DFT results

DFT-LDA run on BaMg3O4 [Pm-3m] finished: shear modulus (VRH average) = 65.25 GPa, modulus of elasticity (Hill average) = 165.7 GPa, maximum zone-centre phonon frequency ω_max of the modelled cell = 594.1 cm^-1, polycrystalline Poisson's ratio ν (Hill average) = 0.270, aggregate compressional wave velocity VP = 6.945 km s⁻¹, transverse wave speed cT in a polycrystalline solid = 3.901 km s⁻¹
rVV10 run on ordered Sn0.75Ge0.25Te [P3m1] finished: ΔHf = -0.17 eV/atom
r2SCAN meta-GGA run on 2H-CuAlO2 [P6_3/mmc], -1.2% biaxial strain in the (11-20) plane finished: a-axis lattice constant = 2.824 Å, unit cell dimension c = 11.16 Å, D_calc = 5.229 g/cm3, average nearest-neighbour interatomic distance = 1.850 Å, shortest O–neighbor distance in the first coordination shell = 1.839 Å, maximum first-shell bond length around oxygen = 1.901 Å [experimental value: unstrained CuAlO2 (P63/mmc): a = 2.863, c = 11.314 Å; unstrained CuAlO2 (delafossite, R-3m): density = 5.06 g/cm³]
HSE06 hybrid DFT run on InSb [Cmcm], +3.6% biaxial strain in the (010) plane, other dimensions held finished: calculated Eg = 0.00 eV [experimental value: unstrained InSb (cubic, F-43m): band gap = 0.18 eV (300 K)]
r2SCAN meta-GGA run on La4Sc [R-3m], at 0.5 GPa finished: wavenumber of the lowest-lying optical phonon at the Brillouin zone centre (negative if imaginary) = 26.00 cm^-1
DFT-LDA run on AlBNP [Pmc21], +1.5% biaxial strain in the (100) plane finished: calculated smallest direct gap = 1.088 eV
PET-OMat-S+D3(BJ) (machine-learned potential) run on K2AuCuS2 [C2/m] finished: shear modulus (VRH average) = 8.86 GPa, modulus of elasticity (Hill average) = 23.31 GPa, polycrystalline Poisson's ratio ν (Hill average) = 0.315, aggregate compressional wave velocity VP = 2.850 km s⁻¹, transverse wave speed cT in a polycrystalline solid = 1.481 km s⁻¹, Debye temperature from elastic wave velocities = 163.3 K
DFT (PBEsol) run on LaAuGe2 [R-3m] (remark: doubtful) finished: free-carrier plasma energy averaged over all directions = 3.220 eV, free-carrier plasma energy in the ab plane = 3.370 eV, c-axis Drude plasma frequency = 2.898 eV
r2SCAN meta-GGA run on BaYPd2P2 [P-3m1] finished: ρph(300 K) in the ab plane = 14.27 μΩ-cm, c-axis resistivity due to electron-phonon scattering at 300 K = 1025 μΩ-cm, λep = 0.269, average distance an electron travels between collisions at 300 K = 12.88 nm
r2SCAN meta-GGA run on ordered NaBa0.5Sr0.5Sb [P-4m2] finished: wavenumber of the lowest-lying optical phonon at the Brillouin zone centre (negative if imaginary) = 52.97 cm^-1
r2SCAN+D3(BJ) run on GaCl3 [P-1], at 1.5 GPa finished: wavenumber of the lowest-lying optical phonon at the Brillouin zone centre (negative if imaginary) = 54.37 cm^-1
DFT (PBEsol) run on Ta2NbV3Mn6 [Cmmm] (remark: doubtful: it relaxed to a cell whose proportions differ from the given one's by over 8%) finished: cell volume per atom = 12.7 Å³/atom
WC run on marcasite-type NiSe2 [Pnnm] finished: density of states within about 0.2 eV of the Fermi energy = 0.600 states/eV per atom
PET-MAD-S 1.6 (machine-learned potential) run on V2AlC MAX phase [P63/mmc], -1% uniaxial strain along [11-20] finished: wavenumber of the lowest-lying optical phonon at the Brillouin zone centre (negative if imaginary) = 106.5 cm^-1
PET-OMat-S (machine-learned potential) run on ordered AgMg0.5Zn0.5As [P-4m2] finished: cell volume per atom = 20.7 Å³/atom
r2SCAN meta-GGA run on ZrIr2Zn [P4/mmm], +0.75% biaxial strain in the (110) plane finished: wavenumber of the lowest-lying optical phonon at the Brillouin zone centre (negative if imaginary) = 117.0 cm^-1